We ran TM on ZrNbTi2N4 (space group Pmm2, #25) (remark: doubtful: it includes the strain energy of another functional's geometry) and found that its heat of formation is -1.62 eV atom⁻¹.

When SnS2 (space group Fd-3m) is calculated with DFT-r2SCAN (remark: without LO-TO splitting), the maximum zone-center phonon frequency (no LO-TO splitting) is 322 cm-1. As measured, SnS2 (P-3m1) has a highest zone-centre phonon of 339 cm⁻¹ (single crystal, room-temperature far-infrared reflectivity).

When Na2Ga2OSe3 (space group C2, #5) (+1% uniaxial strain along [010]) is calculated with DFT-r2SCAN, the computed minimum direct band gap is 2.523 eV.

When LiCaCoH6 (space group F-43m, #216) is calculated with DFT (LDA), the lowest ω_opt(Γ) (< 0 if imaginary) is 205.9 cm-1, the mean electronic dielectric constant ε∞ is 4.777, the direction-averaged n(0) is 2.186 and the refractive index difference ne − no is 0.000.

We ran DFT (LDA) on Sn4SiGe3 (space group Pmm2, #25) (+6.75% shear strain between [001] and [100]) and found that its D(E) averaged from about 0.2 eV below to about 0.2 eV above EF is 0.131 states/eV per atom, its strain-induced change in total energy is 13.67 meV/atom and its shear stress is 2.332 GPa.

When IrPd3In4 (space group P4/mmm, #123) is calculated with DFT-r2SCAN, the D(E) averaged from about 0.2 eV below to about 0.2 eV above EF is 0.283 states/eV per atom.

When VC (space group Cmcm, #63) (on the lattice of VB) is calculated with DFT-HSE06, the D(E) averaged from about 0.2 eV below to about 0.2 eV above EF is 0.482 states/eV per atom and the average band velocity magnitude at EF is 5.616 10⁵ m/s.

We ran PET-OMat-S (machine-learned potential) on MgIr2Ga (space group P4/mmm, #123) (remark: without LO-TO splitting) and found that its maximum zone-center phonon frequency (no LO-TO splitting) is 340 cm-1.

We ran DFT-r2SCAN on Sr2ZnO2Cl2 (space group I4/mmm, #139) and found that its electron effective mass is 0.40 mₑ.

When Pt2CuLi (space group Pmmm) (on the lattice of Pt2CuZn) is calculated with DFT-r2SCAN, the average distance from each atom to its closest neighbor is 2.643 Å and the mean Li-site bond distance (CN = 12) is 2.699 Å.

We ran DFT-PBEsol on RuIn2 (space group P4/mmm, #123) and found that its volume per atom is 20.7 Å³/atom.

We ran DFT-PBEsol on HfGe3Si2N8 (space group R3m, #160) and found that its heat of formation is -0.55 eV atom⁻¹.